DFT results

1. anti-NiAs-type niobium mononitride, biaxially strained by +1% in the (11-20) plane: DFT-LDA cell volume per atom 10.3 Å³/atom; vs lab value: unstrained NbN (P63/mmc): volume = 10.55 Å³/atom (diffraction)
2. BaAgBiSe3 (P21/m): MACE-MPA-0+D3(BJ) (machine-learned potential) K0 39 GPa